SevenNet-0 (machine-learned potential) run on LiSnAs (R-3m) finished: formation energy from the elements = -0.40 eV per atom
HISS run on V2Mn (I4/mmm), ε_biax = -1.5% in the (110) plane, all other strains zero (remark: without LO-TO splitting) finished: highest phonon wavenumber at q = 0 (without LO–TO splitting) = 438 cm⁻¹
HSE12s run on Ga2AlNAs2 (I-4m2), at 10 gigapascals finished: computed band gap = 0.94 eV
r2SCAN0 run on calcium peroxide (Cmcm) finished: V/N = 13.9 Å³/atom
r2SCAN run on BaSr3Ga4Si4 (P-6m2) finished: V/N = 24.6 Å³/atom
PBEsol run on Ti3Pt3Ge2Si (I-4m2) (remark: doubtful) finished: mean electronic dielectric constant ε∞ = 18.76, isotropically averaged refractive index n(λ → ∞) = 4.332
r2SCAN run on Tl2SnPbS3 (Cm) finished: cell parameter a = 13.86 Å, lattice parameter b = 4.136 Å, unit cell dimension c = 6.926 Å, calculated density = 6.985 g cm⁻³, mean NN distance = 2.734 Å, conventional-cell β = 95.91 degrees
optB88-vdW run on Rh2MnAl (P4/mmm) (remark: doubtful: it includes the strain energy of another functional's geometry) finished: formation energy from the elements = -0.64 eV per atom
OFR2 run on TiAgCu2 (Fm-3m) finished: density of states within about 0.2 eV of the Fermi energy = 0.737 states/eV per atom, Fermi velocity averaged over the Fermi surface = 3.508 10⁵ m/s
r2SCAN run on CdZnSe2 (Pmc2_1) finished: V/N = 25.6 Å³/atom
HSE06 run on Ti4C3 (I4/mmm) (remark: doubtful: it includes the strain energy of another functional's geometry) finished: formation energy from the elements = -0.91 eV per atom
HSE06 run on BeCd2ZnTe4 (R3m) (remark: without LO-TO splitting) finished: highest phonon wavenumber at q = 0 (without LO–TO splitting) = 470 cm⁻¹
PBEsol run on La3AsS2 (Immm) finished: density of states within about 0.2 eV of the Fermi energy = 0.451 states/eV per atom, arithmetic mean of the Voigt and Reuss shear moduli = 44.35 GPa, E_VRH = 112.8 GPa, Poisson's ratio (Voigt–Reuss–Hill average) = 0.272, polycrystalline longitudinal sound velocity = 4.878 km/s, polycrystalline transverse sound velocity = 2.729 km/s
evGW0@PBEsol run on RbBa2TaO5 (Immm), biaxially strained by +0.8% in the (010) plane finished: computed band gap = 4.78 eV
vdW-DF3-opt2 run on SrCaBr2 (R-3m) finished: density of states within about 0.2 eV of the Fermi energy = 0.602 states/eV per atom, Fermi velocity averaged over the Fermi surface = 3.340 10⁵ m/s
SevenNet-0 (machine-learned potential) run on NbTa2 (Fd-3m) finished: formation energy from the elements = 0.27 eV per atom
BLYP run on Si3CGe2 (I-4m2) finished: density of states within about 0.2 eV of the Fermi energy = 0.048 states/eV per atom
GAM run on TaRu5Si4 (P4/mmm), biaxially strained by -0.75% in the (110) plane (remark: doubtful) finished: elastic strain energy = 2.507 meV per atom
rev-vdW-DF2 run on Ti3Ru4Cu (R-3m) finished: density of states within about 0.2 eV of the Fermi energy = 0.698 states/eV per atom
HSE06 run on Zr4AsP (Imma) finished: V/N = 19.0 Å³/atom
r2SCAN+D3(BJ)-ATM run on Na2AlGaSe4 (I-42m) finished: εs = 12.1
LDA (VWN) run on IrPt (P4/nmm), on the lattice of FePt finished: density of states within about 0.2 eV of the Fermi energy = 1.033 states/eV per atom, Fermi velocity averaged over the Fermi surface = 4.844 10⁵ m/s
r2SCAN run on LaSc2In3Te6 (Cm) finished: mean Sc–neighbor distance (6 nearest neighbors) = 2.971 Å, mean La–neighbor distance (6 nearest neighbors) = 3.215 Å
MACE-MPA-0+D3(BJ) (machine-learned potential) run on ScSeF (C2/m) finished: V/N = 17.9 Å³/atom
PBEsol run on Ca2La2IrRu3Sn4 (Fmm2) finished: polycrystalline longitudinal sound velocity = 3.889 km/s, polycrystalline transverse sound velocity = 2.071 km/s, Debye temperature from elastic constants = 239.9 K
MS-PBEl run on V2WO8 (Cm) finished: directionally averaged hole effective mass (harmonic mean) = 3.178 m_0
r2SCAN run on Ag5Sn2 (P4/mmm) finished: formation energy from the elements = 0.10 eV per atom
PBEsol run on orthorhombic BaSi2 (Pnma), +1.5% uniaxial strain along [001] finished: V/N = 27.9 Å³/atom [measured: unstrained BaSi2 (Pnma): volume 29.03 Å³/atom (diffraction)]
MACE-MPA-0 (machine-learned potential) run on Cd3SnSe4 (I-42m), -1% strain applied along the [100] axis finished: V/N = 32.5 Å³/atom
r2SCAN+D3(BJ) run on strontium trisulfide (P-42_1m) finished: formation energy from the elements = -1.33 eV per atom
HSE06 run on KNa4Br5 (R-3m) finished: computed minimum direct band gap = 5.307 eV
OFR2 run on Zr2NiAg (Fm-3m) finished: V/N = 17.9 Å³/atom